Within DFT (r2SCAN), the (110) face of Fe2ScTa in Fm-3m is found to have a surface energy γ of 2.12 J/m^2. As4CdHgSi2 in I-4 was studied in an optimally tuned hybrid with spin-orbit coupling, where its theoretical energy band gap equals 0.88 eV. Within r²SCANh, Ag16B8BiGa7O32 in I-4 is found to have a net magnetic moment μ of 0.00 μB/atom. GeLu3Nb3O16W in P1 was studied in r²SCANh, where its mean atomic volume equals 11.9 Å³ per atom. Within r²SCAN+rVV10, Bi10OPbSe8Y in Cm is found to have a mass per unit volume of 8.06 g cm⁻³, a ΔE vs. competing phases of 101 meV/atom, a crystal binding energy relative to isolated atoms of 3.32 eV/atom and a density of states at the Fermi energy of 0.15 per eV per atom. Within r²SCAN+rVV10, Hg10GeTcSe4S8 in Pc is found to have a formation energy from the elements of -0.12 eV/atom. Cl12HfMo6S14 in C2/m was studied in r²SCAN+D4, where its mean atomic volume equals 23.9 Å³ per atom. Within r²SCAN+rVV10, LiSc6RuI12 in R-3 is found to have a shear modulus of elasticity of 17 GPa and an E of 41 GPa. The (113) face of CaNi2O4 in Fddd was studied in DFT (r2SCAN), where its ionization potential (IP) equals 5.21 eV. Within DFT (LDA), lanthanum tungsten nitride (LaWN3) in C2/c is found to have a bulk modulus K of 96 GPa. Ge2Hf2SbTe in P4mm was studied in DFT (r2SCAN), where its formation energy from the elements equals -0.61 eV/atom. Within band alignment (HSE06, as a correction to r²SCAN), the (10-1) face of Cu2NaScSe6SrZr in P2_1 (against: TiO2) (remark: about 1.8 eV more on a face of like energy) is found to have a conduction-band discontinuity ΔEc with respect to rutile TiO2 (HSE06) of 1.38 eV. Within r²SCAN+rVV10, AgIrS2 in R-3m is found to have a bulk modulus K of 113 GPa. B3O6Sn in P2 was studied in DFT (r2SCAN), where its theoretical direct gap Eg^dir equals 2.28 eV. AcCuSe2 in P2_1/c was studied in DFT (r2SCAN), where its mean atomic volume equals 25.1 Å³ per atom. Within DFT (r2SCAN), CaLaLiO6W in Pc is found to have a formation energy from the elements of -3.00 eV/atom. CaF6HgRb2 in R3 was studied in DFT (r2SCAN), where its energy gain on self-trapping of an excess electron equals 1.49 eV, its self-trapped electron level depth equals 3.57 eV and its EST (electron localised on a metal or metalloid) equals 1.49 eV. Within hybrid DFT (HSE06), O5Pr2Sr2 in R-3m (remark: 4f levels left out) is found to have a theoretical direct gap Eg^dir of 5.31 eV. Within DFT (r2SCAN), Ca6CdCu22 in Fm-3m is found to have a formation energy from the elements of -0.10 eV/atom. Within r²SCAN+rVV10, the (110) face of Ac2O7Th2 in Fd-3m (remark: may be polar) is found to have a surface energy γ of 1.33 J/m^2. The (010) face of AlCaNdO4 in Cmcm was studied in the study of adsorption in HSE06+D4 (starting from r²SCAN's structures), where its energy of adsorption of OH from the D4-corrected HSE06 hybrid functional equals 1.39 eV. B2C14CsLi in Amm2 was studied in DFT-PBEsol, where its bulk modulus K equals 112 GPa. Within DFT (r2SCAN), the (02-21) face of ordered Ge0.75Si0.25O2 in P3_221 is found to have a surface energy γ of 1.43 J/m^2. The (100) face of beryllium aluminate (BeAl2O4) in Fd-3m was studied in DFT (r2SCAN), where its ionization potential (IP) equals 6.96 eV. CFGdN2 in Pnma was studied in DFT (r2SCAN) (remark: the magnetic order is undecided), where its largest local moment equals 6.86 Bohr magnetons, its net magnetization equals 0.00 T and its energy of the lowest non-ferromagnetic order relative to the ferromagnetic state equals -1 meV per magnetic atom. Ag6BiO8(CO3) in Cc was studied in r²SCAN+rVV10, where its mean atomic volume equals 12.9 Å³ per atom. Gd3O6Y in R-3 was studied in an estimate of Ce³⁺'s light (r²SCAN+U ΔSCF and a learned potential's force constants, scaled to measurement), where its estimated Eem (Ce³⁺, 5d→4f) equals 2.86 eV. Within DFT (r2SCAN), C3N2OsRe10 in P-6m2 is found to have a bulk modulus K of 422 GPa. The (0001) face of N2Sc2Sn2Ta in P-6m2 was studied in DFT (r2SCAN) (remark: on (0001), next to Sn), where its dissociative adsorption barrier of gas-phase H2 (r2SCAN) equals 0.97 eV, its transition-state (TS) energy for H2 splitting at the r2SCAN level equals 0.97 eV and its r2SCAN final-state (FS) energy of H2 split into neighbouring adsorbates equals 0.38 eV. Within DFT (r2SCAN), AuC18Si17Ta36 in R3m is found to have a bulk modulus K of 235 GPa. Pd2Se3 in Pmmn was studied in r²SCAN+rVV10, where its mean atomic volume equals 23.7 Å³ per atom. Within DFT (r2SCAN), AlCoW8 in Cmmm is found to have a bulk modulus K of 276 GPa.